First-principles data

NbSn2S5Se (P3m1, trigonal), -0.75% uniaxial strain parallel to [11-20] | r2SCAN+rVV10 | average volume per atom 22 Å^3/atom
ScInGe (Cmcm, orthorhombic) | r2SCAN meta-GGA | E_form -0.5 eV atom⁻¹
Ti2NiCd5 (I4/mmm) | DFT (PBEsol) | incompressibility 103 GPa
Sr2FeZnO6 (Fm-3m, cubic), at p = 6 GPa | r2SCAN meta-GGA | lattice parameter a 7.654 Å | volumetric mass density 5.813 g/cm³ | average distance from each atom to its closest neighbor 2.024 Å | minimum first-shell distance around Zn 1.994 Å | first-shell Zn bond distance (max.) 1.994 Å | volume change -3.749 %
BiCrBr6 (C2, monoclinic) | HSE06 hybrid DFT | calculated energy band gap 2.5 eV
Ba3Sr5Mg (Imm2, orthorhombic) | r2SCAN meta-GGA | calculated energy band gap 0.0 eV
CoPt6Sn (P4/mmm, tetragonal), biaxial ε∥ = -1%, (001) plane | N12 | average volume per atom 15 Å^3/atom
CoNi2InSb (P-6m2, hexagonal), -1.5% uniaxial strain parallel to [1-100] | r2SCAN meta-GGA | DOS within ~0.2 eV of EF 0.854 states/eV per atom | energy relative to the unstrained structure 1.487 meV atom⁻¹ | uniaxial tensile stress (negative in compression) -2.172 GPa
C2F4 (P21/c, monoclinic), at p = 2 GPa | HSE06+D3 | first-shell C bond distance (max.) 1.317 Å | volume change -11.76 %
C6H7FO3 (P1, triclinic), at p = 2 GPa | DFT-LDA | calculated minimum direct band gap 4.804 eV
NbTa2SiC4 (P3m1, trigonal) | HSE06 hybrid DFT | DOS within ~0.2 eV of EF 0.168 states/eV per atom | polycrystalline shear modulus in the Voigt-Reuss-Hill approximation 90.77 GPa | VRH Young's modulus 239.4 GPa | C11 367.9 GPa | C12 132.8 GPa | C13 155.4 GPa
Ba4FeRe2O12 (C2/m) | PBE+U | average volume per atom 14 Å^3/atom
PbMgSSe (R3m, rhombohedral), at p = 2 GPa | PET-OMAD-S (machine-learned potential) | average volume per atom 22 Å^3/atom
LuV4Cu3O12 (Im-3) | r2SCAN meta-GGA | incompressibility 242 GPa
BaCu2InS4 (I-42m, tetragonal) | DFT (PBEsol) | calculated energy band gap 0.0 eV
Zr3CrSi4C8 (P1, triclinic) | r2SCAN meta-GGA | net magnetization 0.1 μB/atom
PdAuSn6 (R-3, rhombohedral) | MACE-MPA-0 (machine-learned potential) | E_form -0.1 eV atom⁻¹
PoBiBr (P3m1, trigonal) | r2SCAN+D3(BJ) | polycrystalline shear modulus in the Voigt-Reuss-Hill approximation 13.33 GPa | VRH Young's modulus 33.82 GPa | C11 53.42 GPa | C12 15.62 GPa | C13 14.77 GPa
Mg3MoO6 (C2/m) | PET-OMAD-S (machine-learned potential) | incompressibility 137 GPa
Si3CS8 (C2, monoclinic) | r2SCAN meta-GGA | d_avg (S site to first-shell neighbours) 2.036 Å
FeCo4Zn5 (P4/mmm, tetragonal) | OFR2 | DOS within ~0.2 eV of EF 0.903 states/eV per atom | spin polarisation of the electronic states near the Fermi level -70.36 % | largest on-site spin moment 2.436 Bohr magnetons
CrAuTe4 (P2/m) | MACE-MPA-0 (machine-learned potential) | average volume per atom 29 Å^3/atom
Cs3RbOBr2 (Immm, orthorhombic) | MACE-MPA-0 (machine-learned potential) | E_form -1.6 eV atom⁻¹
foordite SnNb2O6, biaxial ε∥ = +1.5%, (001) plane | HSE06 hybrid DFT | calculated energy band gap 2.6 eV [measured: unstrained SnNb2O6 (C2/c): band gap 2.4 eV]
Ba2Fe3O5 (Cmmm, orthorhombic) | DFT (PBEsol) | E_form -1.7 eV atom⁻¹
ErZrCo2 (Fm-3m, cubic) | DFT-LDA | DOS within ~0.2 eV of EF 6.865 states/eV per atom | average vF 0.467 10⁵ m/s | largest on-site spin moment 0.000 Bohr magnetons
CdAc2O4 (I4/mmm, tetragonal) | N12 | E_form -2.4 eV atom⁻¹
ZrSe2O6 (P-3m1, trigonal), biaxial ε∥ = +3%, (0001) plane | rev-vdW-DF2 | average volume per atom 16 Å^3/atom
NbTiSnS6 (P3m1, trigonal) | PBEsol+DMFT | largest lasting magnetic moment of any d shell in the paramagnetic regime 0.202 Bohr magnetons | max. instantaneous d moment 1.681 Bohr magnetons | quasiparticle mass enhancement 1.143
V2Ga3 (P-1, triclinic) | r2SCAN meta-GGA | E_form -0.2 eV atom⁻¹
NbMoAgAl5 (Pmm2, orthorhombic) | HSE06 hybrid DFT | E_form -0.3 eV atom⁻¹
SrVS3 (Pm-3m, cubic), in the SrSiS3 lattice | WC | DOS within ~0.2 eV of EF 0.577 states/eV per atom | largest on-site spin moment 0.000 Bohr magnetons